DFT results

1. CdMg3STe3 in R3m: r²SCAN+rVV10 computed direct gap E_g,dir 2.139 eV
2. monoclinic B2BaMgS6Sr in Cm, (100) in-plane biaxial strain of +2%, no out-of-plane cell relaxation: HSE06 computed direct gap E_g,dir 2.740 eV
3. TiHfPtSe6 in P312: optB88-vdW computed direct gap E_g,dir 0.586 eV
4. trigonal Cu2MgSe2 in P-3m1: HSE06 computed direct gap E_g,dir 1.602 eV
5. monoclinic Se3SnTe2Zn4 in Cm: HLE16 computed direct gap E_g,dir 2.189 eV
6. tetragonal ordered AgCl0.75Br0.25 in I-42m, +0.75% [001] uniaxial strain: HSE06 computed direct gap E_g,dir 2.633 eV
7. tetragonal yttrium oxide fluoride: HSE06 computed direct gap E_g,dir 6.880 eV; vs observed: YOF (R-3m): band gap = 7.2 eV (powder)
8. tetragonal Br2F4GeRb2 in I4/mmm, under biaxial strain of +0.75% in the (100) plane: PBEsol computed direct gap E_g,dir 3.880 eV